At the r²SCAN level, cubic MnFeCo2 [Fm-3m, #225] shows a largest atom-resolved magnetic moment of 3.14 μ_B, a μ_0M_s of 2.31 T, an absolute spin polarisation at the Fermi level of 28 % and an energetic preference for ferromagnetism over the lowest-lying alternative ordering of 244 meV per magnetic atom.

According to r²SCAN, triclinic PbVF6 [P-1, #2] has an enthalpy of formation of -2.93 eV per atom.

According to r2SCAN+rVV10, rhombohedral RbK2Ag3Sb2 [R-3m, #166] has an enthalpy of formation of -0.41 eV per atom.

At the r2SCAN+rVV10 level, tetragonal Ag2CuTaTe4 [P-42m, #111] shows a mean atomic volume of 29.7 Å3/atom.

At the the RPA on formation and cohesion (on r2SCAN's orbitals) level, Nb2S [C2/m] shows a cohesive energy in the random-phase approximation of 6.31 eV per atom and a RPA formation energy of -0.76 eV per atom.

According to r²SCAN, tetragonal TaCo2B2 [I4/mmm, #139] has a bulk elastic modulus of 316 GPa.

According to HSE06, orthorhombic SbSBr [Pnma, #62] has a calculated smallest direct gap of 2.57 eV. When it is measured, the optical gap is 2.2 eV (approximate, light absorption).

At the AFQMC on the volume (against r2SCAN+rVV10) level, orthorhombic Ga2Te2Se [Imm2, #44] shows a volume correction ΔV/V from AFQMC of -0.5 %.

According to r²SCAN, orthorhombic BaLu2S4 [Pnma, #62] has a rigidity modulus of 39 GPa and an E of 98.2 GPa.

According to r²SCAN, tetragonal Hf2Ga [I4/mcm, #140] has an enthalpy of formation of -0.47 eV per atom.

At the r²SCAN level, MgAs2O6 [P-31m] shows a bulk elastic modulus of 152 GPa.

At the r²SCAN level, Mn3SnC [Pm-3m] shows an enthalpy of formation of -0.09 eV per atom.

According to r²SCAN, the (0 1 1) monoclinic Ag3NiF6 surface [P21/c, #14] (remark: perhaps lowered by a distortion) has a specific surface energy of 0.50 J m-2.

At the r2SCAN+DMFT at 600 K level, orthorhombic Sr2CuF6 [Cmce, #64] shows a spectral weight on magnetic ions normalised to the total at the poorer edge of the DMFT energy gap, assigned 0 if there is no gap or a broad band sets it of 67 %.

At the r2SCAN+U level, trigonal CuMn2O6 [P-31m, #162] shows a bulk elastic modulus of 165 GPa.

At the r²SCAN level, Ba4SrO5 [R-3m] shows a mean atomic volume of 20.4 Å3/atom.

According to HSE06, monoclinic Ca2(CN2)I2 [C2/m, #12] has a calculated VBM–CBM gap of 4.94 eV.

According to r2SCAN+U, monoclinic Co2P2O7 [P21/c, #14] has a mean atomic volume of 10.8 Å3/atom. When it is measured, the volume is 10.72 Å³/atom (293 K, diffraction).

According to r²SCAN, monoclinic ZnNi4O5 [C2/m, #12] has a bulk elastic modulus of 212 GPa.

According to r²SCAN, tetragonal MnAl3 [P42/mnm, #136] has a largest atom-resolved magnetic moment of 1.95 μ_B, a μ_0M_s of 0.00 T, an absolute spin polarisation at the Fermi level of 0.00 % and an energetic preference for ferromagnetism over the lowest-lying alternative ordering of -38.7 meV per magnetic atom.

According to r2SCAN+rVV10, NaAl(PO4)F [C2/c] has a calculated VBM–CBM gap of 6.62 eV.

At the HSE06 level, monoclinic ordered SnTe0.25S0.75 [Pm, #6] shows a calculated VBM–CBM gap of 0.73 eV.

At the HSE06 level, monoclinic BaAs2P [C2/m, #12] shows a calculated smallest direct gap of 1.44 eV.

At the r²SCAN level, the (1 0 0) tetragonal Fe8Al surface [I4/mmm, #139] shows a specific surface energy of 2.26 J m-2.